Within r2SCAN meta-GGA, Co₂InMn (Fm3̄m) is found to have a C12 of 95.79 GPa, a C44 of 102.0 GPa, a maximum site-projected spin moment of 3.496 μB, a Poisson's ratio (Hill) of 0.261, a longitudinal sound speed in the polycrystalline material of 4.912 km s⁻¹ and a transverse sound velocity v_t of the polycrystalline aggregate of 2.792 km s⁻¹. Within DFT (PBEsol), Co₃Ti (Pm3̄m) (fixed ZrCo₃ cell) is found to have a C12 of 100.4 GPa, a C44 of 93.35 GPa, a maximum site-projected spin moment of 1.123 μB, a Poisson's ratio (Hill) of 0.276, a longitudinal sound speed in the polycrystalline material of 5.420 km s⁻¹ and a transverse sound velocity v_t of the polycrystalline aggregate of 3.017 km s⁻¹. half-Heusler BiErNi (F4̄3m) was studied in DFT (PBEsol), where its C12 equals 39.23 GPa, its C44 equals 38.05 GPa, its maximum site-projected spin moment equals 2.622 μB, its Poisson's ratio (Hill) equals 0.259, its longitudinal sound speed in the polycrystalline material equals 3.586 km s⁻¹ and its transverse sound velocity v_t of the polycrystalline aggregate equals 2.045 km s⁻¹. Co₂MnZn (Fm3̄m) was studied in DFT (PBEsol), where its C12 equals 202.2 GPa, its C44 equals 162.7 GPa, its maximum site-projected spin moment equals 2.341 μB and its Poisson's ratio (Hill) equals 0.348. Within SOGGA, VRhTe (F-43m) is found to have a C12 of 127.4 GPa, a C44 of 31.67 GPa, a maximum site-projected spin moment of 1.894 μB, a Poisson's ratio (Hill) of 0.411, a longitudinal sound speed in the polycrystalline material of 4.573 km s⁻¹ and a transverse sound velocity v_t of the polycrystalline aggregate of 1.781 km s⁻¹. Within r2SCAN meta-GGA, CoGaRhTi (F4̄3m) (remark: not the ground state) is found to have a C12 of 156.6 GPa, a C44 of 114.2 GPa, a maximum site-projected spin moment of 1.254 μB, a Poisson's ratio (Hill) of 0.309, a longitudinal sound speed in the polycrystalline material of 5.904 km s⁻¹ and a transverse sound velocity v_t of the polycrystalline aggregate of 3.103 km s⁻¹. CoGaHfPd (F4̄3m) was studied in r2SCAN meta-GGA, where its C12 equals 143.5 GPa, its C44 equals 86.43 GPa, its maximum site-projected spin moment equals 1.654 μB, its Poisson's ratio (Hill) equals 0.343, its longitudinal sound speed in the polycrystalline material equals 4.614 km s⁻¹ and its transverse sound velocity v_t of the polycrystalline aggregate equals 2.253 km s⁻¹. TiCrIrZn (F-43m) was studied in DFT (PBEsol), where its C12 equals 159.0 GPa, its C44 equals 131.8 GPa, its maximum site-projected spin moment equals 2.809 μB, its magneto-crystalline anisotropy energy per atom (positive values indicate an easy axis) equals 0.000 meV per atom, its MCA energy density (+ easy axis, − easy plane) equals 0.000 MJ/m³ and its orbital magnetic moment of the most magnetic element equals 0.044 μB. Within r2SCAN meta-GGA, Cu2MnGa (Fm-3m) is found to have a C12 of 122.4 GPa, a C44 of 96.69 GPa, a maximum site-projected spin moment of 3.884 μB and a Poisson's ratio (Hill) of 0.363. Within DFT-LDA, PuSn₃ (Pm3̄m) (remark: not the ground state) is found to have a C12 of 56.11 GPa, a C44 of 48.55 GPa, a maximum site-projected spin moment of 5.008 μB, a Poisson's ratio (Hill) of 0.276, a longitudinal sound speed in the polycrystalline material of 3.505 km s⁻¹ and a transverse sound velocity v_t of the polycrystalline aggregate of 1.950 km s⁻¹. Within DFT-LDA, TaFe3 (Pm-3m) is found to have a C12 of 244.6 GPa, a C44 of 160.1 GPa, a maximum site-projected spin moment of 0.900 μB, a Poisson's ratio (Hill) of 0.335, a longitudinal sound speed in the polycrystalline material of 5.794 km s⁻¹ and a transverse sound velocity v_t of the polycrystalline aggregate of 2.889 km s⁻¹. FeB₂ (iron diboride) (P6/mmm) was studied in vdW-DF2 (remark: doubtful: it relaxed to a cell whose proportions differ from the given one's by over 8%), where its C12 equals 262.6 GPa, its C13 equals 131.7 GPa, its C33 equals 217.8 GPa, its C44 equals 52.97 GPa, its maximum site-projected spin moment equals 0.716 μB and its Poisson's ratio (Hill) equals 0.348. Within r2SCAN meta-GGA, Heusler Co₂SiV is found to have a C12 of 197.8 GPa, a C44 of 157.2 GPa, a maximum site-projected spin moment of 1.196 μB and a Poisson's ratio (Hill) of 0.301. Within r2SCAN meta-GGA, AlFeRu₂ (Fm3̄m) (remark: not the ground state) is found to have a C12 of 169.1 GPa, a C44 of 162.5 GPa, a maximum site-projected spin moment of 3.041 μB, an orbital magnetic moment of the most magnetic element of 0.064 μB, a Poisson's ratio (Hill) of 0.263 and a longitudinal sound speed in the polycrystalline material of 6.719 km s⁻¹. Within DFT (PBEsol), GeMnRhRu (F4̄3m) is found to have a C12 of 190.5 GPa, a C44 of 124.3 GPa, a maximum site-projected spin moment of 3.328 μB, a magneto-crystalline anisotropy energy per atom (positive values indicate an easy axis) of 0.000 meV per atom, a MCA energy density (+ easy axis, − easy plane) of 0.000 MJ/m³ and an orbital magnetic moment of the most magnetic element of 0.032 μB. Within r2SCAN meta-GGA, Co2AlGe (Fm-3m) is found to have a C12 of 148.1 GPa, a C44 of 115.7 GPa, a maximum site-projected spin moment of 0.760 μB, a Poisson's ratio (Hill) of 0.289, a longitudinal sound speed in the polycrystalline material of 6.449 km s⁻¹ and a transverse sound velocity v_t of the polycrystalline aggregate of 3.512 km s⁻¹. Within DFT (PBEsol), Fe₂MnNi (Fm3̄m) is found to have a C12 of 175.5 GPa, a C44 of 139.3 GPa, a maximum site-projected spin moment of 2.329 μB and a Poisson's ratio (Hill) of 0.382. Fe₂In (P3̄m1) (fixed Fe₂Al cell) was studied in DFT (PBEsol), where its C12 equals 246.0 GPa, its C13 equals 201.5 GPa, its C33 equals 559.8 GPa, its C44 equals 93.26 GPa, its maximum site-projected spin moment equals 2.150 μB and its Poisson's ratio (Hill) equals 0.373. In experiments on NpN (Fm-3m), the ordered moment is 1.4 μB (polycrystal, for Np). rock salt neptunium mononitride was studied in DFT-LDA, where its C12 equals 119.8 GPa, its C44 equals 55.74 GPa, its maximum site-projected spin moment equals 2.174 μB, its Poisson's ratio (Hill) equals 0.331, its longitudinal sound speed in the polycrystalline material equals 4.666 km s⁻¹ and its transverse sound velocity v_t of the polycrystalline aggregate equals 2.347 km s⁻¹. When MnB2 (P6/mmm) is measured, the ordered moment is 2.6 μB (for Mn, by neutron diffraction). Within DFT (PBEsol), AlB2-type manganese diboride (P6/mmm) (remark: not the ground state) is found to have a C12 of 178.1 GPa, a C13 of 139.9 GPa, a C33 of 423.1 GPa, a C44 of 151.8 GPa, a maximum site-projected spin moment of 1.720 μB and a Poisson's ratio (Hill) of 0.231. Co2NiSn (P4/mmm) was studied in GAM, where its C12 equals 157.2 GPa, its C13 equals 97.60 GPa, its C33 equals 173.9 GPa, its C44 equals 117.6 GPa, its maximum site-projected spin moment equals 1.617 μB and its Poisson's ratio (Hill) equals 0.327. CdCoO₂ (P4/mmm) was studied in DFT (PBEsol), where its C12 equals 169.6 GPa, its C13 equals 129.6 GPa, its C33 equals 205.9 GPa, its C44 equals 37.53 GPa, its maximum site-projected spin moment equals 2.590 μB and its Poisson's ratio (Hill) equals 0.394. Within r2SCAN meta-GGA, CoHfIrZr (F4̄3m) (remark: not the ground state) is found to have a C12 of 128.5 GPa, a C44 of 74.82 GPa, a maximum site-projected spin moment of 1.693 μB, a Poisson's ratio (Hill) of 0.317, a longitudinal sound speed in the polycrystalline material of 4.662 km s⁻¹ and a transverse sound velocity v_t of the polycrystalline aggregate of 2.415 km s⁻¹. Within r2SCAN meta-GGA, Cu₃Fe (I4/mmm) is found to have a C12 of 144.4 GPa, a C13 of 139.1 GPa, a C33 of 176.9 GPa, a C44 of 90.04 GPa, a maximum site-projected spin moment of 3.133 μB and a Poisson's ratio (Hill) of 0.352.